First-principles data

crystal; symmetry; system; functional; remark; result; measured
A-type Y₂O₃; -; -; PW91; -; volume per atom 14 A^3/atom; Y2O3 (Ia-3): volume 14.91 Å³/atom (diffraction)
orthorhombic WMo₃Si₈; Immm; +1.5% (010) biaxial strain; CHGNet 0.3.0 (machine-learned potential); -; volume per atom 14 A^3/atom; -
Hf2SSe2Te; Cm; +2.4% uniaxial strain along [001]; DFT-LDA; doubtful; DOS within ~0.4 eV of EF 0.156 states/eV per atom; -
tetragonal AgAl; P4/nmm; -; DFT (PBEsol); -; "DOS within ~0.2 eV of EF 0.251 states/eV per atom; Fermi velocity averaged over the Fermi surface 9.702 10⁵ m/s"; -